Formula	Space group	System	Method	Remark	Result	expt.
InNi2La2	P4/mbm, no. 127	-	MACE-MPA-0 (machine-learned potential)	-	volume 22.8 Å³/atom	-
HfTeSe	P3m1, no. 156	-	rev-vdW-DF2	-	density of states within about 0.2 eV of the Fermi level 0.202 states/eV per atom; mean Fermi velocity 3.861 10⁵ m/s	-
trirutile VTa2O6	-	-	PBE	-	formation energy -2.65 eV/atom	-
SnPbCl4	R-3m, no. 166	-	rev-vdW-DF2	-	elastic constant C33 16.13 GPa; elastic constant C44 9.60 GPa; Poisson's ratio (Hill average) 0.318	-
Sn2SbAuS5	P3m1, no. 156	-	PBE	-	volume 24.6 Å³/atom	-
TiB12C2	R-3m	-	PBE	doubtful: it includes the strain energy of another functional's geometry	formation energy -0.06 eV/atom	-
GeSiC2	P3m1, no. 156	under biaxial strain of +3.6% in the (11-20) plane	PBEsol	without LO-TO splitting	highest zone-center phonon frequency 720 cm-1	-
MoTiP	Pmn2_1, no. 31	under biaxial strain of +2.4% in the (001) plane	LDA	-	density of states within about 0.4 eV of the Fermi level 0.599 states/eV per atom	-
WGeSi2O8	Pmmm, no. 47	-	SCAN	doubtful: it includes the strain energy of another functional's geometry	formation energy -2.28 eV/atom	-
TlAlPAs	R3m	-	PBE	-	calculated band gap 0.20 eV	-
WRe2SnTe8	Pm	at 2 GPa	PBE+D3(BJ)	-	longest distance from Sn to its first shell of neighbours 3.380 Å; change in volume -4.712 %	-
SnSi3	R3m, no. 160	-	PBEsol	doubtful: the gap is so narrow that the bands may be crossed or inverted	calculated smallest direct gap 0.341 eV	-
TiHfPb2O6	P4mm, no. 99	-	TPSS	-	calculated smallest direct gap 2.835 eV	-
B2 CoAl	Pm-3m, no. 221	-	optB86b-vdW	-	bulk modulus 187 GPa	bulk modulus 162 GPa
NdGaO3	Pm-3m	-	MACE-MPA-0 (machine-learned potential)	-	volume 11.7 Å³/atom	NdGaO3 (Pnma): volume 11.44 Å³/atom (diffraction)
ReMo3S8	Imm2, no. 44	-	vdW-DF	-	density of states within about 0.4 eV of the Fermi level 0.289 states/eV per atom	-
pyrite-type rhodium diselenide	Pa-3, no. 205	-	PET-OMAD-S (machine-learned potential)	-	lowest optical phonon at the zone centre (negative if imaginary) 85.29 cm⁻¹	-
Hf3SiCN3	P4mm, no. 99	-	PBE	-	density of states within about 0.2 eV of the Fermi level 0.254 states/eV per atom	-
spinel cobalt gallate	-	using the MnGa2O4 cell parameters	PBEsol	-	hole mass (harmonic mean over directions) 3.269 m_e	-
ZnCa3O4	P-6m2, no. 187	-	MACE-MPA-0 (machine-learned potential)	-	elastic constant C44 57.97 GPa; Poisson's ratio (Hill average) 0.344	-
HfVSe4	Pc	-	LAK	-	net magnetic moment 0.17 μB/atom	-
MnAg2Si	Fm-3m, no. 225	-	revPBE	-	volume 16.8 Å³/atom	-
Sn3MgO4	Cm, no. 8	-1.2% axial strain in the [001] direction	PBE+D3(BJ)	-	calculated band gap 1.15 eV	-
MoWTaS6	-	two-dimensional structure, biaxially strained in plane by +1.2%	PET-OMAD-S (machine-learned potential)	-	energy relative to the unstrained cell 4.076 meV/atom; mean in-plane stress, positive in tension 1.818 N/m	-